Computed values

Formula, Space group, Case, Method, Result, measured
MgCdSSe, P4/mmm, -, HISS, calculated smallest direct gap 2.433 eV, -
BaSrZnP2, Cmc21, "(010) surface, 8.3 Å film", HSE, calculated smallest direct gap 1.225 eV, -
MgCd2HgTe4, R3m, "(11-20) surface, 4.6 Å film", GGA-PBEsol, calculated smallest direct gap 1.945 eV, -
Ga4BAs4Sb, R3m, "(11-20) surface, 3.9 Å film", HSE, calculated smallest direct gap 2.256 eV, -
Pb2STe, R3m, "(11-20) surface, 12.8 Å film", HISS, calculated smallest direct gap 1.874 eV, -
Cu2SnS3, -, "(010) film, about 11 Å thick (on the ordered crystal's own axes), with O for the outermost S", HSE, calculated smallest direct gap 0.377 eV, -
BaMoO₄, P2₁/m, -, HISS+SOC, calculated smallest direct gap 6.591 eV, "BaMoO4 (scheelite, I41/a): optical gap = 4.5 eV (powder, ball-milled 5 h at 500 rpm, crystallite size 24 nm, UV-Vis absorption)"
α-cristobalite SiO2, P41212, "(101) surface, 12.3 Å film", r2SCAN+D4, calculated smallest direct gap 6.607 eV, "bulk SiO2 (P42/mnm): optical gap = 8.75 eV (single crystal, 290 K, optical absorption threshold)"
Pb2SnSeTe2, P3m1, -, HSE, calculated smallest direct gap 0.708 eV, -
Hf₃TiS₄Se₄, Cm, "two-dimensional structure, 1 ML", HSE06+D3, calculated smallest direct gap 1.076 eV, -
Sb₄STe₅, Cm, "two-dimensional structure, 1 ML", HLE17, calculated smallest direct gap 1.186 eV, -
Hg3S2Se, Cc, "(010) surface, 19.0 Å film", r²SCAN, calculated smallest direct gap 0.335 eV, -
Ge₂Si₁₀H₃, -, "two-dimensional structure, F substitution at the outermost H sites", HSE, calculated smallest direct gap 1.641 eV, -
ScTaO4, P2/m, -, HSE06+D3(BJ), calculated smallest direct gap 5.056 eV; median energy of the optical transitions 9.690 eV, -
SnInSbTe₄, R3m, "two-dimensional structure, 2 monolayers", HSE, calculated smallest direct gap 0.713 eV, -
(010)-oriented SnGeSeTe surface, R3m, slab thickness = 4.2 Å, GGA-PBEsol, calculated smallest direct gap 0.888 eV, -